First-principles data

crystal & symmetry & case & measured & theory & remark & magnetization M [μB per atom] \\
\hline
ordered MnSe$_{0.5}$Te$_{0.5}$ & P$\bar{6}$m2, #187 & -1% biaxial strain in the (11-20) plane & - & DFT-PBE & - & 0.00 \\
Au$_{4}$CoIn$_{2}$Sn & Pmm2, #25 & - & - & DFT (LDA) & - & 0.22 \\
HgCoO$_{2}$ & R3m, #160 & - & - & DFT-PBEsol & not the ground state & 0.17 \\
CoNi3Cu2Sn2 & Pm & +2.4% biaxial strain in the (010) plane, other dimensions held & - & DFT-PBEsol & - & 0.08 \\
FeAu$_{4}$ & R$\bar{3}$m, #166 & - & FeAu4 (alloy, Fm-3m): saturation moment per atom 0.52 μB (saturation magnetisation at 5 K) & DFT (LDA) & - & 0.59 \\
TaWCrN$_{3}$ & P3m1, #156 & - & - & DFT-PBEsol & - & 0.02 \\
CrFePt3Ni3 & P-4m2 & - & - & DFT-PBE & - & 1.03 \\
K2NiF4-type Sr$_{2}$RuO$_{4}$ & - & +3% biaxial strain in the (100) plane & - & PW91 & doubtful & 0.00 \\
Hf1 Mo2 Re1 S8 & P3m1, no. 156 & uniaxial strain ε = -4.5% along [0001] & - & MS2 & - & 0.02 \\
PdNi & C2/m, #12 & - & - & optB88-vdW & - & 0.50 \\
KCuNiO$_{2}$ & Cmcm, #63 & - & - & PBE+U & - & 0.40 \\
TiVO$_{4}$ & I$\bar{4}$m2, #119 & started as F222 & - & WC & - & 0.16 \\